* TiVRuSn (1 1 0) surface (F$\bar{4}$3m), thickness t = 11.1 Å: r2SCAN+D3(BJ) surface energy per unit area 2.40 J/m^2
* Nb2CuC (P63/mmc): DFT (PBEsol) lowest optical phonon frequency at Γ (imaginary shown as negative) 50.67 cm⁻¹
* Mg6PtAg2 (P-3m1), (10-11) surface, 14.7 Å film: r2SCAN meta-GGA avg. NN distance r$_{NN}$ 2.704 Å, separation of the film's two opposite outermost atomic planes 14.75 Å, min. internuclear distance 2.577 Å
* M'-gadolinium tantalate, Ti at the Gd position (TiGd), sublattice concentration 1/4: PBEsol+SOC (remark: doubtful) total spin magnetic moment of the cell 21.86 Bohr magnetons, maximum site-projected spin moment 6.740 Bohr magnetons, largest orbital moment magnitude on any atom 0.045 Bohr magnetons
* Ba$_2$Pt$_3$ZnSi$_4$ (P$\bar{4}$m2), neutral native Si interstitial (Si$_{\mathrm{i}}$), 30-atom supercell: DFT-LDA DOS within ~0.4 eV of E$_F$ 0.420 states/eV per atom
* GaAl$_5$As$_4$Sb$_2$ (P3m1), neutral As-site vacancy (VAs) (site 3 of 4), 48-site supercell, all Δμ = 0 relative to the elemental phases: r2SCAN+rVV10 formation enthalpy 4.39 eV
* Sn$_3$ZnO$_4$ (Amm2), Sb at the Zn position (SbZn) (site 1 of 2), sublattice concentration 1/4: r2SCAN+D3(BJ) (remark: doubtful) substitutional energy 0.72 eV
* Hf3P (I-4), (100) surface, 10.6 Å film: r2SCAN meta-GGA work function φ 3.45 eV
* Zr8C4O (P-4m2), neutral Zr interstitial, 26-atom cell: r2SCAN meta-GGA displacement d$_{max}$ of the most displaced host atom 1.119 Å
* HfZrTi6Mn4 (I4/mmm): AM05 formation energy -0.15 eV atom⁻¹
* SnGeBi$_2$Te$_5$ (R3m): r2SCAN+rVV10 a-axis lattice constant 4.324 Å, lattice parameter c 54.96 Å
* TaO (tantalum monoxide) (Pm$\bar{3}$m): DFT-LDA DOS within ~0.2 eV of E$_F$ 0.316 states/eV per atom
* MgHfN$_2$ (R$\bar{3}$m): LDA (VWN) theoretical band gap E$_g$ 1.06 eV
* Zr$_4$MoIr$_3$ (I4/mmm), neutral Ir-on-Zr antisite defect (IrZr), 32-site supercell, all Δμ = 0 relative to the elemental phases: r2SCAN+D3(BJ)-ATM formation enthalpy 2.43 eV
* MgZnGa$_4$O$_8$ (C2/m), Cd at the Ga position (CdGa) (4-fold site), sublattice concentration 1/8: r2SCAN meta-GGA substitutional energy 3.90 eV
* Bi$_2$O$_2$Te (bismuth oxytelluride) (I4/mmm), H at the O position (HO), 10% H substitution: DFT (PBEsol) DOS within ~0.4 eV of E$_F$ 0.186 states/eV per atom
* HfGe (1 0 0) surface (Cmcm), thickness t = 9.3 Å: DFT (PBEsol) theoretical band gap E$_g$ 0.00 eV; vs measured: bulk HfGe (Pnma): band gap = 0 eV (metallic, no gap)
* SrRu2GeAs (I4mm), (100) surface, 4.2 Å film: r2SCAN meta-GGA surface energy per unit area 1.58 J/m^2
* FeNi$_2$ (0 0 1) surface (Cmcm), thickness t = 3.5 Å: HSE06 hybrid DFT (remark: doubtful: the cells may be in different spin or electronic states, so their differences needn't come from the stated change) work function φ 4.37 eV
* TlSe-type In$_{0.5}$Ga$_{0.5}$Te, Sn at the Te position (SnTe), sublattice concentration 1/16: AM05 theoretical ε(lowest unoccupied) − ε(highest occupied) 0.104 eV
* Ta$_2$NbMoSe$_8$ (P$\bar{6}$m2), vanadium at the Nb position, sublattice concentration 1/4: HSE06+D3(BJ) (remark: doubtful: it includes the strain energy of another functional's geometry) substitutional energy -0.56 eV
* Ti$_6$Bi$_2$P, (10$\bar{1}$0) thin film, ~12 Å thick, indexed on the ordered crystal's axes, outermost Ti replaced by Zr: r2SCAN meta-GGA theoretical band gap E$_g$ 0.00 eV
* WO$_2$F$_2$ (tungsten difluoride dioxide), Nb at the W position (NbW) in a sheet, 25% Nb substitution: DFT-LDA total spin magnetic moment of the cell 0.938 Bohr magnetons, maximum site-projected spin moment 0.361 Bohr magnetons
* SrPdAgAs$_2$ (1 0 0) surface (P4/nmm), thickness t = 4.4 Å: HSE06 hybrid DFT work function φ 3.83 eV